Task: estimate the GGA-PBE result for Ta2SrSnO6 [P4/mmm].
Answer: atomic volume 13 Å^3/atom

Q: What does PET-OMAD-S (machine-learned potential) give for Cu2Ir [P-3m1]?
A: The atomic volume is 13 Å^3/atom.

Task: estimate the PBE+U result for Mn6SrBa2O15 [C2/m].
Answer: atomic volume 12 Å^3/atom

Task: estimate the MACE-MPA-0 (machine-learned potential) result for wurtzite ZnS.
Answer: atomic volume 20 Å^3/atom
As measured, it has a volume of 19.81 Å³/atom (diffraction).

Task: estimate the SevenNet-0 (machine-learned potential) result for InBiO2Se [I4mm].
Answer: atomic volume 18 Å^3/atom

Task: estimate the GGA-PBEsol result for SnTaC2 [P6_3mc] (external pressure of 5 GPa).
Answer: atomic volume 15 Å^3/atom

Task: estimate the DFT-LDA result for AlZrB4 [Pmmm] (biaxial ε∥ = +1%, (001) plane).
Answer: atomic volume 9 Å^3/atom

Q: What does RPBE+D3 give for trigonal Se [P3221] (at 3 GPa)?
A: The atomic volume is 24 Å^3/atom.
In the lab, Se (P3221) at ambient pressure shows a volume of 27.10 Å³/atom (diffraction).

Q: What does GGA-PBEsol give for AgHgPd2 [C2/m] (biaxial ε∥ = -1%, (010) plane)?
A: The atomic volume is 16 Å^3/atom.

Task: estimate the rigid-ion Morse (force field) result for GeSiO4 [Cmmm] (biaxial ε∥ = -2%, (100) plane).
Answer: atomic volume 9 Å^3/atom

Q: What does MEAM (force field) give for Co9Cu5 [P3m1] (-0.8% biaxial strain in the (0001) plane)?
A: The atomic volume is 11 Å^3/atom.

Q: What does PBE+D3(BJ) give for NbSSe [P-6m2]?
A: The atomic volume is 20 Å^3/atom.

Q: What does GGA-PBEsol give for GaIn3 [Cmmm] (external pressure of 4 GPa)?
A: The atomic volume is 22 Å^3/atom.

Task: estimate the PET-MAD-S 1.6 (machine-learned potential) result for HfZnP2 [R3m].
Answer: atomic volume 23 Å^3/atom

Q: What does revTPSS give for CsBr2F [P4/mmm]?
A: The atomic volume is 34 Å^3/atom.

Task: estimate the PBE+U result for ZnCo2Mg2O5 [P1].
Answer: atomic volume 10 Å^3/atom

Q: What does GGA-PBEsol give for CdAg [Fd-3m]?
A: The atomic volume is 18 Å^3/atom.
In experiments on CdAg (Pm-3m), the volume is 18.46 Å³/atom (diffraction).

Task: estimate the r²SCAN result for Hg2SSe [P-4m2].
Answer: atomic volume 28 Å^3/atom

Task: estimate the GGA-PBE result for A15 AuZr3 (biaxial ε∥ = +2%, (110) plane).
Answer: atomic volume 22 Å^3/atom
In experiments on unstrained AuZr3 (Pm-3n), the volume is 20.64 Å³/atom (diffraction).

Task: estimate the GGA-PBE result for Zn5S2SeTe2 [F222].
Answer: atomic volume 24 Å^3/atom

Task: estimate the GGA-PBEsol result for Zn2CdS3 [Imm2] (biaxial ε∥ = -0.5%, (100) plane).
Answer: atomic volume 21 Å^3/atom

Q: What does GGA-PBEsol give for Sc2Cu2S3Se [C2]?
A: The atomic volume is 21 Å^3/atom.

Q: What does RPBE give for Mg2CdPb [Pmm2] (-3% biaxial strain in the (100) plane)?
A: The atomic volume is 25 Å^3/atom.

Task: estimate the GGA-PBEsol result for Re3B [Cmcm] (-1% biaxial strain in the (001) plane).
Answer: atomic volume 12 Å^3/atom
In the lab, unstrained Re3B (Cmcm) shows a volume of 12.21 Å³/atom (diffraction).

Q: What does DFT-LDA give for α-SnO [P4/nmm] (biaxial ε∥ = +1.5%, (001) plane)?
A: The atomic volume is 17 Å^3/atom.
Experiment gives unstrained SnO (P4/nmm) a volume of 17.46 Å³/atom (diffraction).

Task: estimate the DFT-LDA result for MoCaTe2Cl [I-4m2].
Answer: atomic volume 27 Å^3/atom

Q: What does r²SCAN give for Sr2ZrRuO6 [I4/m] (at 4.5 GPa)?
A: The atomic volume is 13 Å^3/atom.

Task: estimate the r²SCAN result for NbBiO4 [P-4m2].
Answer: atomic volume 12 Å^3/atom
As measured, NbBiO4 (P-1) has a volume of 13.55 Å³/atom (diffraction).

Task: estimate the GGA-PBEsol result for InAlN2 [R3m] (biaxial ε∥ = +2%, (0001) plane).
Answer: atomic volume 13 Å^3/atom

Q: What does optB88-vdW give for GaB4N5 [R3m]?
A: The atomic volume is 7 Å^3/atom.

Task: estimate the MACE-MPA-0 (machine-learned potential) result for WMo2AlN4 [Cm] (+0.75% biaxial strain in the (001) plane).
Answer: atomic volume 12 Å^3/atom

Q: What does PET-MAD-S 1.6+D3(BJ) (machine-learned potential) give for AlB3N4 [Imm2] (at 3 GPa)?
A: The atomic volume is 9 Å^3/atom.